DFT results

When HfSi3C4 (space group No. 38) is calculated with PET-OMAD-S (machine-learned potential) (remark: without LO-TO splitting), the highest optical phonon frequency at Γ is 842 cm^-1.
When Cs3RbAu2P2 (space group No. 6) is calculated with DFT-HSE06, the volumetric mass density is 5.593 g/cm³, the mean distance to the closest neighbouring atom is 3.009 angstrom, the lattice parameter along the a axis is 6.544 angstrom, the b-axis lattice constant is 6.724 angstrom, the lattice parameter c is 6.729 angstrom and the β (conventional cell) is 109.5 deg.
We ran DFT-r2SCAN on indium monotelluride-II (shear strain of +3% between the [001] and [110] directions) and found that its calculated band gap is 0.00 eV. In experiments on unstrained InTe (I4/mcm), the band gap is 0.22 eV (polycrystal, optical absorption).
When CaCdO2 (space group No. 123) is calculated with SCAN+rVV10, the volume is 13.3 Å^3/atom.
We ran DFT-PBEsol on ordered Hg0.5Cd0.5Se (space group No. 160) and found that its lowest zone-center optical phonon frequency (negative if imaginary) is 20.17 cm^-1.
When Ga8P7As (space group P3m1) is calculated with DFT (LDA) (remark: doubtful: it includes the strain energy of another functional's geometry), the heat of formation is -0.40 eV per atom.
When Sr4H5F3 (space group P-43m) is calculated with DFT-PBEsol, the volume is 16.1 Å^3/atom.
When Au2ZnGeTe4 (space group I-4) is calculated with r²SCAN+SOC, the heat of formation is -0.15 eV per atom.
When HgZn3Se2Te2 (space group No. 6) is calculated with r²SCAN+SOC (remark: doubtful: it includes the strain energy of another functional's geometry), the heat of formation is -0.56 eV per atom.
We ran HSE12s+SOC on W2Ru2CuAl3 (space group P4mm) and found that its volume is 14.5 Å^3/atom.
When CdZnTe2 (space group Pmc21) (+4.5% shear strain between [100] and [001]) is calculated with DFT-PBEsol, the strain energy E_s is 2.879 meV/atom and the σ_shear is 0.663 GPa.
We ran DFT-r2SCAN on Cd5SSeTe3 (space group R3m) (on the lattice of Hg5SSeTe3) and found that its lowest zone-center optical phonon frequency (negative if imaginary) is 21.78 cm^-1.
When FePd2Pt (space group No. 69) is calculated with DFT-PBEsol, the magnetic moment per atom is 1.01 μB per atom.
When Zr2TaNbO8F2 (space group No. 3) (under biaxial strain of +0.75% in the (001) plane) is calculated with PET-OMAD-S (machine-learned potential), the lowest zone-center optical phonon frequency (negative if imaginary) is 95.59 cm^-1.
We ran r²SCAN+D3(BJ) on NaCdI3 (space group No. 12) and found that its average electron effective mass is 0.37 m0.
When W5Cu (space group No. 123) (in the unit cell of Nb5Cu) is calculated with DFT-r2SCAN, the phonon-limited basal-plane resistivity at 300 K is 45.87 μΩ cm, the e-ph resistivity at 300 K (I ∥ c) is 38.72 μΩ cm, the electron-phonon coupling strength λ is 0.536 and the electron mean free path at 300 K is 4.762 nm.